revPBE+D3(BJ) gives Ga4AlAs5 in Imm2 (-2.25% uniaxial strain along [100], other dimensions held) a calculated bandgap energy of 0.8 eV. Measurements on Al0.2Ga0.8As (alloy, F-43m) find a band gap of 1.76 eV (film, low temperature, -400 mV bias, photocurrent onset).

SevenNet-l3i5 (machine-learned potential) predicts that Fe4Se3Te in Pmm2 (+2% biaxial strain in the (001) plane) has a total energy per atom referenced to zero strain of 5.060 meV atom⁻¹ and a mean in-plane stress σ∥ (positive = tensile) of 2.525 GPa.

PBEsol+SOC predicts that Ga₂AlPSb₂ in P3m1 has an electronic DOS in a window of about ±0.2 eV centered on the Fermi energy of 0.040 states/eV per atom.

BLYP predicts that Ag₂GaFeTe₄ in I-4 (remark: doubtful: it includes the strain energy of another functional's geometry) has an enthalpy of formation of 0.0 eV atom⁻¹.

PET-MAD-S 1.6 (machine-learned potential) predicts that Cu₂ZrWO₆ in R-3 has a lowest optical phonon frequency at Γ (imaginary shown as negative) of 84.74 1/cm.

RPBE gives Sn3SiC4 in P-43m (+0.5% biaxial strain in the (001) plane) a calculated bandgap energy of 1.6 eV.

rev-vdW-DF2 predicts that ordered W₀.₅Mo₀.₅Te₂ in P-6m2 (biaxial ε∥ = -0.8%, (0001) plane) has an out-of-plane strain normal to (0001) of 0.415 %.

r²SCAN gives NaY₂FeO₆ in R-3 (under uniaxial strain of +3% in the [0001] direction, other dimensions fixed) a directional harmonic mean hole mass ⟨1/mh*⟩⁻¹ of 3.315 mₑ, a max. atomic spin moment ms of 2.619 Bohr magnetons, a total energy per atom referenced to zero strain of 4.918 meV atom⁻¹ and a uniaxial stress (tension positive) of 4.588 GPa.

r²SCAN predicts that Sc₂MnO₄ in P4/ncc has a net magnetic moment μ of 0.5 μ_B/atom.

r²SCAN gives ordered GaP₀.₂₅As₀.₇₅ in Pmm2 a calculated smallest valence-to-conduction band gap at the same k-point of 1.226 eV. As measured, GaP0.25As0.75 (alloy, F-43m) has a band gap of 1.72 eV (film, photoluminescence).

HSE06@PBE gives In6TeSSe4 in Cm a calculated bandgap energy of 1.1 eV.

r²SCAN gives TiTaSi2 in Pm (at 2.5 GPa) a cell length a of 4.483 Å, a b-axis length of 7.482 Å, a cell length c of 7.088 Å, a density ρ of 7.962 g/cm^3, a mean nearest-neighbor separation of 2.561 Å and a shortest Si–X distance (X in the first shell) of 2.544 Å.